Computed values

- Mg5CoO6 (space group C2/m): r2SCAN+U maximum local spin magnetic moment μ_spin within a sphere 2.61 Bohr magnetons
- ScFeGe (space group Pnma): r²SCAN maximum local spin magnetic moment μ_spin within a sphere 2.74 Bohr magnetons, average spin splitting within 1 eV below the valence band maximum 0.058 eV, mean spin-splitting energy over the first 1 eV of the unoccupied bands 0.068 eV, maximum current spin polarization 25 %, altermagnetic stabilisation energy, min E_other − min E_AM 10 meV per magnetic atom; vs expt.: ScFeGe (hexagonal Fe2P-type, P-62m): ordered moment = 0.53 μB (single crystal, for Fe, 4 K, single-crystal neutron diffraction)
- Sr4Ca3MnO8 (space group R-3m): r2SCAN+U maximum local spin magnetic moment μ_spin within a sphere 4.43 Bohr magnetons
- Mn4CoGaN2 (space group P-6m2): r²SCAN maximum local spin magnetic moment μ_spin within a sphere 3.02 Bohr magnetons
- MgCoRh2N (space group P4/mmm): r²SCAN maximum local spin magnetic moment μ_spin within a sphere 1.51 Bohr magnetons
- Ba3CaRu2O9 (space group P-3m1): r²SCAN maximum local spin magnetic moment μ_spin within a sphere 1.41 Bohr magnetons
- Y12Co5Ge (space group Immm): r²SCAN maximum local spin magnetic moment μ_spin within a sphere 1.51 Bohr magnetons
- Mn4ZnAlC2 (space group P-6m2): r²SCAN maximum local spin magnetic moment μ_spin within a sphere 2.54 Bohr magnetons, average spin splitting within 1 eV below the valence band maximum 0.028 eV, mean spin-splitting energy over the first 1 eV of the unoccupied bands 0.018 eV, maximum current spin polarization 0.0 %, altermagnetic stabilisation energy, min E_other − min E_AM 0.8 meV per magnetic atom
- CrPd6Au5 (space group Immm): r²SCAN maximum local spin magnetic moment μ_spin within a sphere 3.48 Bohr magnetons
- FeCoSn4 (space group I422): r²SCAN maximum local spin magnetic moment μ_spin within a sphere 2.53 Bohr magnetons
- YMn6Al6 (space group Imm2): r²SCAN maximum local spin magnetic moment μ_spin within a sphere 3.14 Bohr magnetons, altermagnetic stabilisation energy, min E_other − min E_AM -28 meV per magnetic atom
- Mn3Ni3Sn2 (space group R3m): r²SCAN maximum local spin magnetic moment μ_spin within a sphere 3.90 Bohr magnetons
- MnSnO4 (space group I41md): r2SCAN+U maximum local spin magnetic moment μ_spin within a sphere 2.62 Bohr magnetons, altermagnetic stabilisation energy, min E_other − min E_AM -2.9 meV per magnetic atom
- Bi2FeTiO6 (space group Pm): r2SCAN+U maximum local spin magnetic moment μ_spin within a sphere 3.27 Bohr magnetons
- Mn(HSO4)2 (space group P21/c): r2SCAN+U maximum local spin magnetic moment μ_spin within a sphere 4.29 Bohr magnetons, average spin splitting within 1 eV below the valence band maximum 0.005 eV, mean spin-splitting energy over the first 1 eV of the unoccupied bands 0.009 eV
- K3Tl3MnO8 (space group R-3m): r²SCAN maximum local spin magnetic moment μ_spin within a sphere 2.61 Bohr magnetons
- BaCoRuO6 (space group P312): r2SCAN+U maximum local spin magnetic moment μ_spin within a sphere 0.58 Bohr magnetons
- Rb2Mn3Se4 (space group Ibam): r2SCAN+rVV10 maximum local spin magnetic moment μ_spin within a sphere 4.20 Bohr magnetons
- Na2MnTe2 (space group Ibam): r2SCAN+rVV10 maximum local spin magnetic moment μ_spin within a sphere 4.19 Bohr magnetons
- Cr4ZnGaN2 (space group P-6m2): r²SCAN maximum local spin magnetic moment μ_spin within a sphere 2.39 Bohr magnetons, altermagnetic stabilisation energy, min E_other − min E_AM -156 meV per magnetic atom
- Ba2Ru7O18 (space group P-1): r²SCAN maximum local spin magnetic moment μ_spin within a sphere 1.20 Bohr magnetons
- HgMn(SeO4)2 (space group C2/m): r2SCAN+U maximum local spin magnetic moment μ_spin within a sphere 4.19 Bohr magnetons
- VCuAu2 (space group P4/mmm): r²SCAN maximum local spin magnetic moment μ_spin within a sphere 2.01 Bohr magnetons
- CsRu(SO4)2 (space group C2/m): r²SCAN maximum local spin magnetic moment μ_spin within a sphere 0.61 Bohr magnetons